crystal & symmetry & case & theory & remark & calculated energy band gap [eV] & experiment \\
\hline
InAlCl6 (indium aluminum chloride) & C2 & freestanding sheet, 3 layers thick & r2SCAN+D3(BJ) & - & 4.48 & - \\
NbW2S3Se3 & Cm & - & HSEsol & - & 0.00 & - \\
SrNi4P2 (strontium nickel phosphide) & P4_2/mnm & (001) surface plane, 7.0 Å thick layer & HSE06 hybrid DFT & - & 0.00 & - \\
CaGa2Al2 & P4/nmm & - & HSE06 hybrid DFT & - & 0.00 & - \\
ZnCdAs4 (zinc cadmium arsenide) & F222 & - & sX-LDA & - & 0.85 & - \\
Li4SrAs2 (lithium strontium arsenide) & R-3m & (11-20) surface plane, 4.4 Å thick layer & SCAN & - & 0.91 & - \\
NiGe (nickel germanide) & P6/mmm & (10-10) surface plane, 10.0 Å thick layer & DFT (PBEsol) & - & 0.00 & - \\
In-Sn compound In3Sn & Pm-3m & (111) surface plane, 10.8 Å thick layer & DFT-LDA & - & 0.00 & bulk In3Sn (I4/mmm): band gap = 0 eV (a metal, no gap) \\
MoNiSi (molybdenum nickel silicide) & Pnma & (100) surface plane, 8.9 Å thick layer & SOGGA & - & 0.00 & - \\
Cr-Al compound CrAl & - & thin film exposing the (110) face, ~11 Å thick & r2SCAN meta-GGA & doubtful & 0.00 & - \\
Ga3PAs2 & C2 & - & GW (G₀W₀@r2SCAN) & - & 1.99 & - \\
CdZn2S2Te (11-20) & P3m1 & 4.1 Å thick layer & DFT (PBEsol) & - & 2.32 & - \\
Al2MoO6 & P42/mnm & (001) surface, 4.3 Å film & HSE06 hybrid DFT & - & 3.08 & - \\
ScNbC2 (scandium niobium carbide) & P6_3/mmc & (11-20) surface plane, 4.8 Å thick layer & HSE06 hybrid DFT & - & 0.00 & - \\
Pd-Au compound Pd8Au & I4/mmm & (100) surface plane, 8.3 Å thick layer & HSEsol & - & 0.00 & - \\
FrK2CrO4 (francium potassium chromium oxide) & I-42m & (100) surface plane, 6.4 Å thick layer & HSE06 hybrid DFT & - & 2.06 & - \\
Zr5Te4 (zirconium telluride) & I4/m & (101) surface plane, 10.8 Å thick layer & r2SCAN meta-GGA & - & 0.00 & - \\
Pt-Ni compound PtNi5 & P-3m1 & (10-10) surface plane, 8.9 Å thick layer & HSE06 hybrid DFT & - & 0.00 & - \\
GaTaO4 & Pna21 & (010) surface, 9.3 Å film & HSE06 hybrid DFT & - & 4.89 & bulk GaTaO4 (P2/c): band gap = 4.61 eV (powder, diffuse reflectance) \\
YWB4 (yttrium tungsten boride) & Pbam & (010) surface plane, 17.4 Å thick layer & N12-SX & - & 0.00 & - \\
Fe-Pt-Ni compound Fe3PtNi4 & P-1 & - & HSE06 hybrid DFT & - & 0.00 & - \\
Zn3Cd5Te8 & P1 & - & HSE06 hybrid DFT & - & 1.79 & - \\
InAl4As3Sb2 (100) & C2 & 14.1 Å thick layer & HSE06 hybrid DFT & - & 1.01 & - \\
LaIr2GaGe (lanthanum iridium gallium germanide) & P4/nmm & - & MS-PBEl & - & 0.00 & - \\
ZrTe2 (zirconium telluride) & R-3m & - & HSEsol+SOC & - & 0.00 & - \\
Y8ZnAl2 & C2/m & - & HSE06 hybrid DFT & - & 0.00 & - \\
Zr-Ag-Al compound ZrAgAl & P6_3/mmc & - & r2SCAN meta-GGA & - & 0.00 & - \\
Ti-Rh compound TiRh3 & - & thin film exposing the (111) face, thickness ≈ 13 Å, Zn substituted for the outermost Rh & HSE06 hybrid DFT & - & 0.00 & - \\
Mg2Cd3S5 (magnesium cadmium sulfide) & R-3m & (11-20) surface plane, 5.6 Å thick layer & HSE06 hybrid DFT & - & 0.35 & - \\
MoAs2 (molybdenum arsenide) & C2/m & (110) surface plane, 12.1 Å thick layer & r2SCAN meta-GGA & - & 0.00 & bulk MoAs2 (C2/m): band gap = 0 eV (a metal, no gap) \\
Sc2SbSe & Pmmn & (001) surface, 20.7 Å film & DFT-LDA & - & 0.00 & - \\
Mn-Pt-Zn compound MnPt2Zn8 & Immm & (010) surface plane, 3.5 Å thick layer & optB88-vdW & not the ground state & 0.00 & - \\